DFT results

Formula  Symmetry  Case  Theory  Remark  Volume [Å3/atom]  measured
hexagonal RuSi  P6₃/mmc  started as wurtzite  r2SCAN  -  16.8  -
defect chalcopyrite CdIn2Te4  I-4  -  LDA  -  32.8  volume = 34.10 Å³/atom (diffraction)
orthorhombic Mo₂S₃Se  Pmm2  +1.2% biaxial strain in the (010) plane  GFN1-xTB (tight binding)  doubtful: it relaxed to a cell whose proportions differ from the given one's by over 8%  18.8  -
orthorhombic Ag₂BaTe₄Zr  Cmm2  -0.5% uniaxial strain along [010]  PBE  -  35.4  -
cubic CdCl₆Cs₂Pb  Fm3̄m  -  PBEsol+D3  -  31.0  -
tetragonal Nb₃Ru₄Ti  P4/mmm  -3.6% biaxial strain in the (001) plane  SevenNet-0 (machine-learned potential)  -  15.7  -
tetragonal Mg₂Sc  I4₁/amd  -  PBE  -  23.0  -
monoclinic AlGaSb₂  Cm  -  r2SCAN+D3(BJ)  -  28.8  -